crystal  space group  case  functional  remark  result  experiment
fcc Ir  Fm-3m  -  r2SCAN + spin-orbit coupling  not checked against measurements  λ_ep 0.430; λ_tr 0.488; ω_ln (log-averaged phonon frequency) 17.9 meV  electron–phonon coupling constant 0.34 (by McMillan's formula, inverted McMillan formula from Tc and the Debye temperature)
one K atom on free-standing graphene with a 21.8° tilt boundary of pentagons and heptagons  -  -  rev-vdW-DF2 on r2SCAN+rVV10 geometries  the same calculation in r2SCAN+rVV10 missed its lab check  maximum binding energy over all sites, relative to the free atom (positive = bound) 1.68 eV; ΔE_TS for atom permeation, referenced to the gas-phase atom 11.47 eV; ΔE_min (ref. adatom on pristine sheet) -0.43 eV; ΔE_TS for passing through the sheet (ref. adatom on pristine sheet) 12.72 eV  -
bare Ru(0001) surface  -  reaction WCl5 → WCl4* + Cl* (dissociative adsorption), surface supercell of 1.01 nm²  r2SCAN+rVV10  not checked against measurements  E_ads of the unreacted molecule (negative = bound) -5.34 eV; energy change from the separated reactants to the product, at the best site located -5.91 eV  -
amorphous InGaZnO₄ with a low mass density of 4.75 g cm⁻³  -  O atom (bonded to 1 In and 2 Ga; 2.58 Å from the defect) at an O vacancy holding two H (charge 0; as two H on metals; the missing O was bonded to 2 In, 1 Ga and 1 Zn; nearest metals In at 2.0 Å, Ga at 2.3 Å, In at 2.5 Å, Zn at 2.5 Å and Zn at 3.4 Å)  LAK on r2SCAN geometries  such values missed their lab check; a learned potential made the glass  ¹⁷O NMR quadrupolar coupling parameter C_Q -5.50 MHz  -